Calculated properties

Q: What does r²SCAN+rVV10 give for PbBiO$_{2}$Cl (No. 62)?
A: The K$_{0}$ is 57 GPa.
In experiments on PbBiO2Cl (tetragonal Sillen X, I4/mmm), the bulk modulus is 56 GPa (powder, 300 K, high-pressure synchrotron XRD).

Task: estimate the r2SCAN result for Be$_{2}$PdSe$_{2}$S (No. 115).
Answer: K$_{0}$ 88 GPa

Task: estimate the r2SCAN result for K2Sc2Se3 (R-3m).
Answer: K$_{0}$ 27 GPa

Task: estimate the r2SCAN result for YIr (No. 63).
Answer: K$_{0}$ 104 GPa

Task: estimate the r²SCAN+U result for KMn$_{2}$FeO$_{6}$ (No. 63).
Answer: K$_{0}$ 66 GPa

Task: estimate the PBEsol result for Sc$_{5}$MgRe$_{4}$ (No. 123).
Answer: K$_{0}$ 92 GPa

Q: What does PBEsol give for ThZrRu$_{2}$ (No. 225)?
A: The K$_{0}$ is 159 GPa.

Q: What does r2SCAN give for Ta3Nb2C4N (C2/m)?
A: The K$_{0}$ is 322 GPa.

Task: estimate the r2SCAN result for FeB$_{4}$ (No. 137).
Answer: K$_{0}$ 317 GPa
When FeB4 (orthorhombic Pnnm) is measured, the bulk modulus is 252 GPa (300 K, single crystal X-ray diffraction in diamond anvil cell).

Task: estimate the r2SCAN result for BaCaN$_{4}$ (No. 12).
Answer: K$_{0}$ 70 GPa

Task: estimate the r2SCAN result for skutterudite Sn$_{3}$Ir$_{2}$Te$_{3}$ (No. 148).
Answer: K$_{0}$ 93 GPa

Task: estimate the r²SCAN+U result for Cu$_{4}$GeO$_{4}$ (No. 119).
Answer: K$_{0}$ 55 GPa

Q: What does r²SCAN+rVV10 give for CaMg$_{2}$Se$_{3}$ (No. 164)?
A: The K$_{0}$ is 63 GPa.

Task: estimate the r2SCAN result for BPO$_{3}$ (No. 146).
Answer: K$_{0}$ 88 GPa

Q: What does r2SCAN give for NaBiS2 (R-3m)?
A: The K$_{0}$ is 45 GPa.

Task: estimate the r2SCAN result for InZr$_{4}$N$_{3}$ (No. 194).
Answer: K$_{0}$ 184 GPa

Task: estimate the r2SCAN result for K$_{2}$Ag (No. 140).
Answer: K$_{0}$ 11 GPa

Task: estimate the r²SCAN+D4 result for BiScAlTe$_{3}$ (No. 166).
Answer: K$_{0}$ 23 GPa

Task: estimate the r2SCAN result for LiLuF$_{4}$ (No. 125).
Answer: K$_{0}$ 95 GPa
Measurements on LiLuF4 (scheelite, I41/a) find a bulk modulus of 85 GPa (298 K, Birch-Murnaghan fit, synchrotron powder XRD).

Task: estimate the r2SCAN result for Os$_{2}$ZrSn (No. 225).
Answer: K$_{0}$ 232 GPa

Q: What does r2SCAN give for YZnSi (No. 187)?
A: The K$_{0}$ is 92 GPa.

Q: What does PBEsol give for MoReN (No. 186)?
A: The K$_{0}$ is 385 GPa.

Task: estimate the r2SCAN result for CaCu$_{4}$As$_{2}$ (No. 166).
Answer: K$_{0}$ 90 GPa

Task: estimate the r2SCAN result for PrNiSbO6 (P312).
Answer: K$_{0}$ 159 GPa

Q: What does r2SCAN give for TiPt$_{5}$Zn$_{2}$ (No. 123)?
A: The K$_{0}$ is 224 GPa.

Q: What does r2SCAN give for MoReOsB$_{6}$ (No. 40)?
A: The K$_{0}$ is 335 GPa.

Task: estimate the r²SCAN+U result for FeCrO3 (R-3).
Answer: K$_{0}$ 222 GPa

Q: What does r²SCAN+U give for α-V2O5 (Pmmn)?
A: The K$_{0}$ is 64 GPa.
Experiment gives it a bulk modulus of 50 GPa.

Q: What does r2SCAN give for Zr$_{3}$GeO (No. 63)?
A: The K$_{0}$ is 159 GPa.

Q: What does r2SCAN give for PbTe (No. 194)?
A: The K$_{0}$ is 42 GPa.
In experiments on PbTe (cubic, Fm-3m), the bulk modulus is 41 GPa (polycrystal, 293 K).

Task: estimate the PBEsol result for Cd$_{4}$InO$_{5}$ (No. 87).
Answer: K$_{0}$ 135 GPa

Q: What does r²SCAN+U give for Ca$_{2}$CuWO$_{6}$ (No. 2)?
A: The K$_{0}$ is 139 GPa.